Simulation summary

Crystal & Space group & Case & Functional & Remark & Result & measured \\
\hline
Zr3PtNiMnAl3 & P-6 & - & r2SCAN meta-GGA & - & arithmetic mean of the Voigt and Reuss shear moduli 67.88 GPa; modulus of elasticity (Hill average) 177.2 GPa; single-crystal elastic constant C11 236.2 GPa; single-crystal elastic constant C12 92.63 GPa; single-crystal elastic constant C13 129.4 GPa; single-crystal elastic constant C33 192.5 GPa & - \\
HfIrSi & P-62m, #189 & - & DFT (PBEsol) & - & formation energy -1.11 eV/atom & - \\
BaAu2O2 & I41/amd & - & DFT (PBEsol) & - & theoretical lowest direct band-gap energy E$_{dir}$ 1.481 eV & - \\
Sr$_{2}$Nb$_{2}$O$_{7}$ & Cmc2$_{1}$, #36 & -3% [100] uniaxial strain & HSE06 hybrid DFT & - & theoretical E$_{gap}$ 4.42 eV & unstrained Sr2Nb2O7 (layered perovskite, Cmc21): band gap 3.9 eV \\
Zr$_{6}$C & P-31m, #162 & - & HSE12s & - & DOS near E$_{F}$ (about ±0.2 eV) 0.540 states/eV per atom & - \\
Zn$_{2}$SbMn$_{3}$O$_{8}$ & R-3m, #166 & - & r2SCAN meta-GGA & not the ground state & K$_{0}$ 158 GPa & - \\
Mn8FeCoZn2 & I4/mmm & - & DFT (PBEsol) & not the ground state; doubtful & formation energy 0.05 eV/atom & - \\
ilmenite-type MgGeO$_{3}$ & - & +1% [0001] uniaxial strain & rigid-ion Morse (force field) & - & average volume per atom 10.0 Å3/atom & unstrained MgGeO3 (R-3): volume 9.67 Å³/atom (diffraction) \\